Calculated properties

Formula  Space group  Case  Functional  Atomic volume [Å^3/atom]  lab value
AlPdRhTa  No. 139  -  rSCAN  14.7  -
Be₅CdS₄Te₂  No. 156  -  r2SCAN meta-GGA  18.8  -
Mg2ZnCdHf2O8  Imm2  -  r²SCAN+D3(BJ)-ATM  12.1  -
Al₃As₄B₃Sb₂  No. 156  -  TM  19.5  -
ordered K₂NaAs₀.₅Sb₀.₅  No. 187  -  r²SCAN+rVV10  34.3  -
ordered In₀.₂Al₀.₈As₀.₄Sb₀.₆  No. 8  under uniaxial strain of -2% in the [010] direction  r2SCAN meta-GGA  27.3  -
rutile stannic oxide  -  biaxially strained by +2% in the (100) plane  r2SCAN meta-GGA  12.3  unstrained SnO2 (P42/mnm): volume = 11.92 Å³/atom (diffraction)
Nb₂Pt₃  No. 139  -  DFT (PBEsol)  16.2  -